First-principles data

| formula | symmetry | system | experiment | functional | result |
|---|---|---|---|---|---|
| trigonal NpInNaBr6 | #163 | 237Np Mössbauer resonance | - | r²SCAN | Np Mössbauer shift δ (w.r.t. NpAl2) -1 mm/s |
| tetragonal Rh4Mg4Ca5 | #87 | - | - | r²SCAN | ρλ along the worst axis 28.1 ×10⁻¹⁶ Ω m² |
| orthorhombic Au6Ca5Sr | #65 | - | - | r²SCAN | C44 21.2 GPa; C55 22.8 GPa; C66 19.3 GPa |
| tetragonal PdNiFe | #107 | - | - | r²SCAN | reflectivity (450 nm) 62 %; reflectivity (550 nm) 64 %; reflectivity (633 nm) 66 %; reflectivity (650 nm) 66 % |
| hexagonal GaInMg2Sc2 | #187 | - | - | r²SCAN | Drude plasma energy ħΩ_p 3.41 eV; √⟨v_F²⟩ 3.78 ×10⁵ m/s; product of resistivity and mean free path 18.3 ×10⁻¹⁶ Ω m²; min. plasma freq. 3.31 eV; highest plasma frequency ω_p in any direction 3.47 eV; electrical resistivity times electron mean free path (ρ·λ) for transport along the best axis 17.4 ×10⁻¹⁶ Ω m² |
| Sc3Pu(BO3)4 | C2 | - | - | r²SCAN | ΔE_f -3.2 eV per atom |
| monoclinic IrNiLa3 | #12 | - | - | r²SCAN | bare Drude plasma energy 2.59 eV; smallest eigenvalue of the unscreened plasma frequency tensor 2.34 eV; first (lowest) plasmon energy 10.30 eV; solar energy absorption of an opaque layer 45 %; daylight transmittance of a 10 nm film 28 %; width of the photon-energy range with hyperbolic dispersion 0.00 eV |
| SmPdIn | P-62m | - | - | r²SCAN | C11 122 GPa; C12 72.6 GPa; C13 84.4 GPa; C33 93.2 GPa; C44 41.6 GPa |
| orthorhombic Ga3Ti12Ge | #47 | - | - | r²SCAN | 3d orbital population per Ti atom (occupied states) 2.9; centre of gravity of the occupied Ti 3d states with respect to the Fermi energy -1.35 eV; 4s orbital population per Ga atom (occupied states) 1.2; centre of gravity of the occupied Ga 4s states with respect to the Fermi energy -7.03 eV; 4p orbital population per Ga atom (occupied states) 2.8; centre of gravity of the occupied Ga 4p states with respect to the Fermi energy -2.51 eV |
| hexagonal CoZr2PTe | #194 | - | - | r²SCAN | partial DOS of Zr 4d states at E_F per eV and Zr atom 0.54; partial DOS of Co 3d states at E_F per eV and Co atom 0.44; partial DOS of P 3p states at E_F per eV and P atom 0.050; partial DOS of Te 5s states at E_F per eV and Te atom 0.004; partial DOS of Te 5p states at E_F per eV and Te atom 0.077 |
| tetragonal Ru5TaZr4 | #123 | - | - | r²SCAN | 4d orbital population per Zr atom (occupied states) 2.9; centre of gravity of the occupied Zr 4d states with respect to the Fermi energy -3.15 eV; 5d orbital population per Ta atom (occupied states) 3.7; centre of gravity of the occupied Ta 5d states with respect to the Fermi energy -3.70 eV; 4d orbital population per Ru atom (occupied states) 7.4; centre of gravity of the occupied Ru 4d states with respect to the Fermi energy -3.13 eV |
| ErPd2In | Fm-3m | - | volume 18.63 Å³/atom (diffraction) | r²SCAN | V/N 19 A^3/atom |